DFT results

GeSiS4 in I-4, +2% equibiaxial strain in (001)
functional: PBEsol
volume: 22.9 Å³/atom

Al3GaSe6 (aluminum gallium selenide) in R3
functional: LDA
remark: doubtful: it includes the strain energy of another functional's geometry
formation energy: -0.71 eV/atom

Y2InN3 (yttrium indium nitride) in P-3m1
functional: PBEsol
bulk modulus: 172 GPa

InAlN2 (indium aluminum nitride) in P3m1, fixed GaAlN2 cell
functional: PBEsol
lowest optical phonon at the zone centre (negative if imaginary): 113.3 cm⁻¹
mean electronic relative permittivity: 5.623
long-wavelength refractive index (mean over directions): 2.371

Ga3AlN4 (gallium aluminum nitride) in Cm, fixed In3AlN4 cell
functional: optB88-vdW
mean electron effective mass: 0.06 m_e

MgZn2Te3 (magnesium zinc telluride) in P3m1
functional: PBEsol
mean electron effective mass: 0.11 m_e

GaAl3N4 (gallium aluminum nitride) in P-43m, sheared by +5.4% between the [001] and [110] axes
functional: PBEsol
mean electron effective mass: 0.42 m_e

Ti4W2AlSn intermetallic in R-3m
functional: optB86b-vdW
volume: 16.3 Å³/atom

ilmenite-type MgGeO3 in R-3
functional: PBEsol
volume: 9.8 Å³/atom
measured: volume = 9.67 Å³/atom (diffraction)

ZrGeO4 in Cmmm
functional: PBE
remark: doubtful: it includes the strain energy of another functional's geometry
formation energy: -2.43 eV/atom

YAlN2 (yttrium aluminum nitride) in P3m1
functional: PBEsol
theoretical smallest direct gap: 1.201 eV

CoNi3Si8 (cobalt nickel silicide) in Imma
functional: rev-vdW-DF2
remark: doubtful: it includes the strain energy of another functional's geometry
energy relative to the P4/mmm order: -2.076 meV/atom

hexagonal NbSi2
functional: PBE
volume: 14.8 Å³/atom
measured: volume = 14.60 Å³/atom (diffraction)

Fe2Mn3Ni3 intermetallic in P-4m2, fixed Fe2Pt3Ni3 cell
functional: PBE
largest spin moment on one atom: 3.437 μB

W3MoS4Se4 in Cm
functional: GFN1-xTB (tight binding)
volume: 18.0 Å³/atom

MgCd3Zn2Te6 (magnesium cadmium zinc telluride) in P3m1, (0001)-plane biaxial strain: +2%, cell clamped out of plane
functional: PBEsol
mean in-plane stress, positive in tension: 1.779 GPa

NbMoC2 in P4/mmm
functional: SCAN
theoretical band gap: 0.00 eV

AgAuB4C4 in P2/m
functional: PET-OMat-S (machine-learned potential)
volume: 11.9 Å³/atom

Sr2RuNbO6 (strontium ruthenium niobium oxide) in P4/mmm
functional: PBEsol
lattice constant a: 5.592 Å
lattice constant c: 3.973 Å
density: 6.218 g/cm³
mean distance to the nearest neighbour: 2.132 Å
shortest distance from Sr to its first shell of neighbours: 2.796 Å
longest distance from Sr to its first shell of neighbours: 2.803 Å

TaNbC2 in P4/mmm
functional: PBE
density of states within about 0.4 eV of the Fermi level: 0.343 states/eV per atom
energy relative to the R-3m order: 2.111 meV/atom

InSc2AlN4 (indium scandium aluminum nitride) in P-4m2, (001)-plane biaxial strain: +1.5%, cell clamped out of plane
functional: r2SCAN0
remark: doubtful: the k-points may have missed a band edge, or a crossing of bands
theoretical band gap: 3.83 eV

Pb3Ge5S3Se5, nanosheet, fixed Sn3Ge5S3Se5 cell
functional: PBE
mean electron effective mass: 0.59 m_e

hexagonal La2O3
functional: HSE06@PBE
theoretical smallest direct gap: 5.851 eV
measured: La2O3 (C-form, Ia-3): optical gap = 5.6 eV (film, onset of strong absorption, UV absorption edge)

Zn2Sn2P3As in C2, +2% equibiaxial strain in (010)
functional: PBEsol
mean electron effective mass: 0.04 m_e

SrCaC2O6 in Pmc21, +2.25% biaxial strain in the (001) plane
functional: LDA
theoretical band gap: 4.64 eV

VMo3P4 (vanadium molybdenum phosphide) in Pmm2
functional: LDA
density of states within about 0.2 eV of the Fermi level: 0.559 states/eV per atom

Ga7BAs8 in Pm
functional: r2SCAN
lowest optical phonon at the zone centre (negative if imaginary): 63.01 cm⁻¹

Hf7V intermetallic in P-6m2, -2% equibiaxial strain in (0001)
functional: PET-OMAD-S (machine-learned potential)
volume: 20.2 Å³/atom

WMoTe4 (tungsten molybdenum telluride) in Cm, 4 GPa
functional: PET-OMat-S+D3(BJ) (machine-learned potential)
volume: 22.8 Å³/atom

RbLiMgF4 (rubidium lithium magnesium fluoride) in P4/mmm, 4 GPa
functional: WC
mean electron effective mass: 0.57 m_e

GeSi3O8 in R3m
functional: SevenNet-0 (machine-learned potential)
volume: 18.2 Å³/atom

4H-PbI2 in P63mc
functional: rev-vdW-DF2
remark: without LO-TO splitting
highest zone-center phonon frequency: 123 cm-1
measured: PbI2 (layered hexagonal, P-3m1): highest zone-centre phonon = 94.1 cm⁻¹ (film, 300 K, Raman)